Computed values

1. trigonal GaAlP2 (gallium aluminum phosphide) [P3m1], ε_[11-20] = +0.75%, uniaxial: PBE lattice constant a 3.884 Å, lattice constant c 12.76 Å, density 3.145 g/cm³, mean distance to the nearest neighbour 2.381 Å, shortest distance from Al to its first shell of neighbours 2.379 Å, longest distance from Al to its first shell of neighbours 2.391 Å
2. monoclinic Hf5SnN6 (hafnium tin nitride) [C2/m]: PBEsol lattice constant a 5.629 Å, lattice constant b 9.672 Å, lattice constant c 5.633 Å, density 12.57 g/cm³, mean distance to the nearest neighbour 2.230 Å, β of the conventional cell 109.3 °
3. tetragonal RbCuMnS2 (rubidium copper manganese sulfide) [I-4m2], biaxially strained by -3% in the (001) plane: PBE lattice constant a 3.880 Å, lattice constant c 14.14 Å, density 4.183 g/cm³, mean distance to the nearest neighbour 2.619 Å, shortest distance from S to its first shell of neighbours 2.409 Å, longest distance from S to its first shell of neighbours 2.409 Å
4. SrSnN2 [P4/nmm], at 20 GPa: PBEsol lattice constant a 3.804 Å, lattice constant c 7.915 Å, density 6.795 g/cm³, mean distance to the nearest neighbour 2.079 Å, mean distance from the Sn site to its 5 nearest neighbours 2.069 Å
5. D019 Ti3Sn: PBEsol lattice constant a 5.843 Å, lattice constant c 4.704 Å, density 6.264 g/cm³, mean distance to the nearest neighbour 2.883 Å [expt.: a = 5.916, c = 4.764 Å (D0_19, Ni3Sn type), density = 6 g/cm³]
6. tetragonal zinc indium telluride (ZnIn2Te4) [I-4]: PBEsol lattice constant a 6.102 Å, lattice constant c 12.31 Å, density 5.838 g/cm³, mean distance to the nearest neighbour 2.694 Å, shortest distance from Zn to its first shell of neighbours 2.648 Å, longest distance from Zn to its first shell of neighbours 2.648 Å [expt.: a = 6.122, c = 12.24 Å (defect chalcopyrite, 298 K), density = 5.83 g/cm³ (defect chalcopyrite)]
7. cubic TaZn2 intermetallic [Fd-3m], ε_[111] = -1%, uniaxial: PBE lattice constant a 7.087 Å, density 11.64 g/cm³, mean distance to the nearest neighbour 2.639 Å, shortest distance from Zn to its first shell of neighbours 2.495 Å, longest distance from Zn to its first shell of neighbours 2.516 Å, mean transverse strain 0.255 %
8. AuCu5Sn6 [P-3m1]: r2SCAN lattice constant a 4.177 Å, lattice constant c 15.35 Å, density 8.783 g/cm³, mean distance to the nearest neighbour 2.617 Å
9. matlockite (PbFCl): PBEsol lattice constant a 4.061 Å, lattice constant c 7.186 Å, density 7.331 g/cm³, mean distance to the nearest neighbour 2.698 Å [expt.: a = 4.106, c = 7.23 Å (matlockite, 299 K, X-ray diffraction), density = 7.12 g/cm³ (matlockite, microbalance)]
10. zinc-blende SnSi, biaxially strained by -1.5% in the (111) plane: PBEsol lattice constant a 5.951 Å, density 4.628 g/cm³, mean distance to the nearest neighbour 2.572 Å, shortest distance from Sn to its first shell of neighbours 2.572 Å, longest distance from Sn to its first shell of neighbours 2.592 Å, strain normal to the (111) plane 0.736 %
11. Hf4TiN5 [I4/mmm], +1% biaxial strain in the (001) plane: r2SCAN lattice constant a 3.187 Å, lattice constant c 22.33 Å, density 12.18 g/cm³, mean distance to the nearest neighbour 2.204 Å, shortest distance from N to its first shell of neighbours 2.136 Å, longest distance from N to its first shell of neighbours 2.291 Å
12. copper (Cu): PBEsol lattice constant a 3.566 Å, density 9.307 g/cm³, mean distance to the nearest neighbour 2.522 Å [expt.: a = 3.61 Å (fcc, 298 K), density = 8.93 g/cm³ (wire)]
13. perovskite lutetium chromite: PBEsol (remark: not the ground state) lattice constant a 5.494 Å, lattice constant b 7.426 Å, lattice constant c 5.123 Å, density 8.738 g/cm³, mean distance to the nearest neighbour 2.010 Å, longest distance from Lu to its first shell of neighbours 2.624 Å [expt.: a = 5.502, b = 7.481, c = 5.179 Å (orthorhombic perovskite (GdFeO3 type), 295 K, Pnma setting, neutron powder diffraction, on the paper's own axes)]
14. orthorhombic AlBN2 [Pmma], 3 GPa: rev-vdW-DF2 lattice constant a 6.272 Å, lattice constant b 2.735 Å, lattice constant c 5.011 Å, density 2.543 g/cm³, mean distance to the nearest neighbour 1.538 Å, shortest distance from N to its first shell of neighbours 1.435 Å
15. tetragonal Cs2LiBiI6 (cesium lithium bismuth iodide) [P4/mmm]: PBEsol lattice constant a 6.047 Å, lattice constant c 12.09 Å, density 4.669 g/cm³, mean distance to the nearest neighbour 3.185 Å
16. rhombohedral Bi2FeAlO6 (bismuth iron aluminum oxide) [R3], biaxially strained by -0.75% in the (0001) plane: PBE lattice constant a 5.498 Å, lattice constant c 13.91 Å, density 8.166 g/cm³, mean distance to the nearest neighbour 2.002 Å, shortest distance from O to its first shell of neighbours 1.890 Å, longest distance from O to its first shell of neighbours 2.001 Å